Computed values

Q: What does PET-OMat-S (machine-learned potential) give for ordered Zr0.5Ti0.5NiSi2 [Pm]?
A: The formation enthalpy is -0.57 eV atom⁻¹.

Task: estimate the PBEsol result for HYO2 [Pnma].
Answer: lowest zone-center optical phonon frequency (negative if imaginary) 74.55 cm⁻¹, ε∞ (isotropic average) 3.583 and orientationally averaged refractive index in the long-wavelength limit 1.893

Task: estimate the r²SCAN+D3(BJ) result for ordered In0.375Ga0.625Se0.75S0.25 [P3m1].
Answer: formation enthalpy -0.68 eV atom⁻¹

Q: What does MACE-MPA-0 (machine-learned potential) give for ordered InP0.25As0.5Sb0.25 [Pm] (+1.5% (001) biaxial strain, out-of-plane dimension fixed)?
A: The E_strained − E_unstrained is 4.927 meV atom⁻¹ and the mean biaxial stress (tension positive) is 1.672 GPa.

Task: estimate the HSEsol result for YGaAl2N4 [Pm] (lattice fixed to that of InGaAl2N4).
Answer: computed E_gap 3.49 eV

Task: estimate the PBEsol result for wurtzite CdTe [P63mc].
Answer: density 5.821 g/cc, average nearest-neighbor distance 2.811 Å, unit cell dimension a 4.585 Å, cell length c 7.520 Å and average distance from the Cd site to its 4 nearest neighbors 2.812 Å
As measured, CdTe (P63mc) has a density of 5.9 g/cm³ (wurtzite, 300 K) and a = 4.57, c = 7.47 Å (hexagonal).

Q: What does PET-OMAD-S (machine-learned potential) give for kesterite Cu2ZnSnSe4 (+2% axial strain in the [110] direction)?
A: The atomic volume is 22.8 Å3/atom.
Experiment gives unstrained Cu2ZnSnSe4 (I-42m) a volume of 22.93 Å³/atom (diffraction).

Task: estimate the LDA result for Ga3PAs2 [P3m1].
Answer: atomic volume 21.2 Å3/atom

Q: What does r²SCAN+rVV10 give for SnMo3Se2Te6 [Imm2]?
A: The electronic DOS in a window of about ±0.4 eV centered on the Fermi energy is 0.312 states/eV per atom.

Task: estimate the HSE06@PBE result for SnMoO5 [Pm].
Answer: computed E_gap 2.31 eV

Task: estimate the GW (G0W0 from PBE) result for alpha-quartz SiO2.
Answer: computed lowest direct bandgap 9.346 eV
As measured, SiO2 (P42/mnm) has an optical gap of 8.75 eV (single crystal, 290 K, optical absorption threshold).

Q: What does LDA give for M'-type YTaO4 (remark: doubtful: the result may have an error that comes from the set-up or the analysis)?
A: The me* is 1.71 mₑ.